Computed values

r2SCAN run on CdMgTe2 in Pmc21, no. 26 finished: calculated smallest direct gap = 2.063 eV
HSE06+D3(BJ) run on TiSn4S9Se in Cm, sheet, 2 layers (remark: doubtful: differences from other cells or methods may come from unequal k-meshes, smearings or other settings) finished: calculated smallest direct gap = 1.545 eV
r2SCAN run on (100)-oriented InAgBaP2 surface in C2/m, no. 12, slab thickness = 12.9 Å finished: calculated smallest direct gap = 0.619 eV
HISS+SOC run on (100)-oriented Zn5SSe2Te2 surface in I-4m2, no. 119, slab thickness = 8.2 Å finished: calculated smallest direct gap = 2.698 eV
HISS run on GaIn3P3Sb in Amm2, no. 38 finished: calculated smallest direct gap = 1.224 eV
HSEsol run on (010)-oriented ZnMgSe2 surface in Pmc21, no. 26, slab thickness = 14.2 Å finished: calculated smallest direct gap = 2.972 eV
LDA run on (100)-oriented Al2BaTe4 surface in P4/nbm, no. 125, slab thickness = 8.4 Å finished: calculated smallest direct gap = 2.061 eV
HSE06+D3 run on BiSeBr in P63mc, sheet, 2 layers finished: calculated smallest direct gap = 2.103 eV; vs measured: BiSeBr (Pnma): smallest direct gap 1.54 eV (film, room-temperature photoluminescence peak)
r2SCAN run on (110)-oriented SnCuSbSe3 surface in P21/m, no. 11, slab thickness = 10.7 Å finished: calculated smallest direct gap = 0.896 eV
HSE06 run on CaTiF6 (calcium hexafluorotitanate) in Fm-3m, no. 225, (001) facet, slab thickness = 4.1 Å finished: calculated smallest direct gap = 6.907 eV
PBEsol run on HgIn2PbCl4 in C2/m, (010) surface, 4.3 Å film finished: calculated smallest direct gap = 2.545 eV
PBEsol+D3 run on GaP in P42/mnm, (001) surface, 3.8 Å film finished: calculated smallest direct gap = 2.290 eV; vs measured: bulk GaP (F-43m): smallest direct gap 2.78 eV (298 K, at zone centre)
WC run on Ca3SrGe2 in Pmc21, no. 26 finished: calculated smallest direct gap = 0.437 eV
HISS+SOC run on (110)-oriented ScBaTe3 surface in C2/m, no. 12, slab thickness = 11.0 Å finished: calculated smallest direct gap = 1.964 eV
HSE06 run on CaCu2GeS4 in I-42m finished: calculated smallest direct gap = 2.569 eV
PBEsol run on (100)-oriented HgCdS2 surface in Pna21, no. 33, slab thickness = 14.3 Å finished: calculated smallest direct gap = 0.785 eV
HSE06 run on (11-20)-oriented Hg2Cd3S2Te3 surface in R3m, no. 160, slab thickness = 8.8 Å finished: calculated smallest direct gap = 1.821 eV
HISS run on (100)-oriented Zn2Hg3Te5 surface in C2, no. 5, slab thickness = 10.0 Å finished: calculated smallest direct gap = 2.296 eV
HISS run on Al4GaP2As3 in I-4m2, no. 119 finished: calculated smallest direct gap = 2.572 eV
LDA run on Pb2GeBr6 in P-31m, no. 162, 2D form, layer count 4 finished: calculated smallest direct gap = 2.053 eV
OFR2 run on GaMgAs in C2, no. 5 (remark: doubtful: the gap is so narrow that the bands may be crossed or inverted) finished: calculated smallest direct gap = 0.204 eV
MS-PBEl run on (100)-oriented CdAg2SiTe4 surface in I-42m, no. 121, slab thickness = 12.5 Å finished: calculated smallest direct gap = 1.240 eV
sX-LDA run on (010)-oriented ZnCd4Se2Te3 surface in Imm2, no. 44, slab thickness = 8.8 Å finished: calculated smallest direct gap = 1.780 eV
mTASK run on Te2As2Se in R-3m, sheet, 2 layers finished: calculated smallest direct gap = 1.069 eV
LDA run on Mg3V2O8 (magnesium orthovanadate) in R-3m, no. 166, (0001) facet, slab thickness = 9.1 Å finished: calculated smallest direct gap = 1.693 eV; vs measured: bulk Mg3V2O8 (Cmce): optical gap 3.85 eV (fundamental absorption boundary, optical absorption)
PBEsol run on RbLiPbCl6 in P312, (11-20) surface, 6.6 Å film finished: calculated smallest direct gap = 1.762 eV
r2SCAN run on alpha-spodumene (AlLiSi2O6), (001) facet, slab thickness = 4.9 Å finished: calculated smallest direct gap = 3.504 eV
HISS+SOC run on PtTe2 in P63mc, sheet, 1 layer finished: calculated smallest direct gap = 1.552 eV; vs measured: PtTe2 (1T monolayer, P-3m1): band gap 0.51 eV (monolayer, film, scanning tunneling spectroscopy)
HISS run on Ca2SF2 in P-3m1, no. 164 finished: calculated smallest direct gap = 5.269 eV
r2SCAN run on alpha-CsReO4 in I41/amd finished: calculated smallest direct gap = 4.602 eV
HSE06 run on YTaO4 (yttrium tantalate) in I41md, no. 109, (110) facet, slab thickness = 9.8 Å finished: calculated smallest direct gap = 5.460 eV; vs measured: bulk YTaO4 (C2/c): band gap 5.0 eV (transmittance)
HSE06 run on AuRbS2 in P4/mbm, no. 127 finished: calculated smallest direct gap = 2.645 eV